Calculated properties

formula & symmetry & theory & remark & result & observed \\
\hline
Au$_{4}$Sc & I4/m, #87 & PET-MAD-S 1.6 (machine-learned potential) & - & E$_{f}$ -0.6 eV atom⁻¹ & formation enthalpy -286.5 kJ/mol (high-temperature direct synthesis calorimetry) \\
TaRu$_{3}$ & Pm$\bar{3}$m, #221 & GGA-PBEsol & - & density of states N(E) averaged over approximately E$_{F}$ ± 0.4 eV 1.105 states/eV per atom; maximum phonon frequency at Γ (simulation cell) 237.0 cm^-1 & - \\
Cd$_{3}$Se$_{2}$Te & P3m1, #156 & Stillinger-Weber (force field) & without LO-TO splitting & highest-frequency Γ mode without LO–TO splitting 249 cm^-1 & - \\
LiTiPtIn & F$\bar{4}$3m, #216 & GGA-PBEsol & without LO-TO splitting & highest-frequency Γ mode without LO–TO splitting 394 cm^-1 & - \\